First-principles data

| compound | space group | case | method | V/N [Å^3/atom] | measured |
|---|---|---|---|---|---|
| BaAu$_{2}$O$_{4}$ | #69 | ISPIN = 1 | r²SCAN+rVV10 | 17.1 | BaAu2O4 (I41/a): volume 15.14 Å³/atom (diffraction) |
| CaFeO(PO$_{4}$) | #14 | - | r2SCAN | 14.8 | - |
| Ac$_{2}$O$_{2}$S | #164 | - | r2SCAN | 22.1 | - |
| ScAl | Cmcm | - | PBE | 20.2 | - |
| KPt$_{2}$Zn | #166 | - | r²SCAN+rVV10 | 24.9 | - |
| tetraphosphorus triselenide | #146 | - | r²SCAN+rVV10 | 29.6 | - |
| lanthanum iodide | #11 | - | r2SCAN | 44.7 | - |
| ZrNbN$_{3}$ | #148 | - | r2SCAN | 12.2 | - |
| manganese(III) oxide | #148 | - | r²SCAN+U | 10.3 | Mn2O3 (Ia-3): volume 10.45 Å³/atom (diffraction) |
| CAS2 | #4 | - | r2SCAN | 12.8 | CaAl2Si2O8 (P-1): volume 12.86 Å³/atom (diffraction) |
| CaCo$_{2}$P$_{2}$ | #139 | - | PBE | 14.2 | - |
| double perovskite Sr$_{2}$LaBiO$_{6}$ | - | - | r2SCAN | 15.9 | - |
| CsAgCdO$_{2}$ | #13 | - | r²SCAN+rVV10 | 20.7 | - |
| Heusler ErCu₂In | - | - | r2SCAN | 17.4 | volume 17.58 Å³/atom (diffraction) |
| KMn$_{2}$Cl$_{6}$ | #121 | - | r²SCAN+U | 25.4 | - |
| V$_{3}$Ni$_{12}$Rh$_{8}$B$_{6}$ | #225 | - | r2SCAN | 10.7 | - |
| GdW$_{3}$(CN)N$_{4}$ | #8 | - | r2SCAN | 13.4 | - |
| magnesium dimolybdate | #5 | - | HSE06 | 26.7 | MgMo2O7 (P21/c): volume 15.68 Å³/atom (diffraction) |
| Na2LiScO2(N3)2 | Cm | - | r²SCANh | 11.8 | - |
| AlZrO2N | R3m | - | r2SCAN | 11.2 | - |
| AgCuF$_{6}$ | #148 | - | r2SCAN | 12.5 | - |
| La$_{2}$Ni$_{2}$O$_{5}$ | #15 | - | r2SCAN | 12.6 | - |
| CoAsS | P21/c | - | PBE | 14.9 | CoAsS (Pca21): volume 14.49 Å³/atom (diffraction) |
| TiSiSb | #129 | - | PBE | 18.1 | - |
| Mn$_{4}$Fe$_{3}$ZnC$_{2}$ | #139 | - | r2SCAN | 11.8 | - |
| GeAsTe | #164 | - | r²SCAN+rVV10 | 25.7 | - |
| Suzuki phase Na$_{6}$MnCl$_{8}$ | - | - | PBE | 24.2 | volume 23.59 Å³/atom (diffraction) |
| SrLaCoTiO$_{6}$ | #148 | - | r²SCAN+U | 11.4 | - |
| La3OsI3 | I4132 | - | r²SCAN+rVV10 | 35.1 | - |
| LiMnP | #62 | - | r2SCAN | 15.3 | - |
| Ti6PbBi | Pm-3 | - | r2SCAN | 18.8 | - |
| AuBrF | #72 | - | r2SCAN | 22.8 | - |